DFT results

MnO2 (space group Pbca) by r2SCAN → calculated band gap 1.19 eV [lab value: MnO2 (pyrolusite, P42/mnm): band gap = 0.25 eV]
Mg2MnH7 (space group Cmcm) by r2SCAN → calculated band gap 2.26 eV
D03 LaMg3 by r2SCAN → calculated band gap 0.00 eV [lab value: band gap = 0 eV (a metal, no gap)]
CsRbAgF6 (space group I-4m2, tetragonal) by r²SCANh → calculated band gap 1.65 eV
Th3Pt3Bi4 (space group I-43d, cubic), start: r²SCAN by GW (G₀W₀@r²SCAN) → calculated band gap 0.99 eV
CrB3 (space group R-3m) by PBE → calculated band gap 0.00 eV
Sr2CoO3Cl (space group I4mm, tetragonal) by HSE06 → calculated band gap 3.44 eV
CaHg(SeO3)2 (space group P2_1/c, monoclinic) by HSE06 → calculated band gap 4.62 eV
BaGa2Se4 (space group I422, tetragonal) by DD-r²SCANH with spin-orbit coupling → calculated band gap 3.18 eV
TlRhSnBr6 (space group R3, rhombohedral), start: r²SCAN by GW (G₀W₀@r²SCAN) → calculated band gap 2.62 eV
LiBaVO4 (space group Cc, monoclinic) by G0W0 with spin-orbit coupling → calculated band gap 6.60 eV
Na2Mo3O10 (space group Fmm2, orthorhombic) by r2SCAN → calculated band gap 1.88 eV
MgHgSn2F6 (space group C2/c, monoclinic) by HSE06 → calculated band gap 3.37 eV
CaCl2 (space group P-3m1, trigonal) by DD-RSH-CAM → calculated band gap 8.99 eV [lab value: CaCl2 (Pnnm): band gap = 10.5 eV (single crystal, XPS and quantum yield)]
Na2Mn3I8 (space group R-3m, rhombohedral) by r²SCAN+U+rVV10 → calculated band gap 3.11 eV
Rb2HgCl4 (space group I4/mmm) by HSE06 → calculated band gap 2.51 eV
SrPdSi3 (space group I4mm, tetragonal) by r²SCANh → calculated band gap 0.00 eV
Ba2LuNbO6 (space group P2_1/c, monoclinic) by GW (G₀W₀@r²SCAN) → calculated band gap 4.35 eV
CoMnN2 (space group P-4m2, tetragonal) by r2SCAN → calculated band gap 0.00 eV
BiCuW2O8 (space group P-1, triclinic) by DD-r²SCANH with spin-orbit coupling → calculated band gap 2.21 eV [lab value: smallest direct gap = 1.97 eV (triclinic, powder, steady-state photoluminescence)]
HfSCl (space group Pmmn, orthorhombic) by HSE06+D3 → calculated band gap 0.00 eV
LuCoTeO6 (space group P312, trigonal) by DD-r²SCANH with spin-orbit coupling → calculated band gap 5.47 eV
Na2CuAlP2 (space group Ibam, orthorhombic) by HSE06 → calculated band gap 1.97 eV
CsCoFeO4 (space group I-4) by HSE06 → calculated band gap 2.91 eV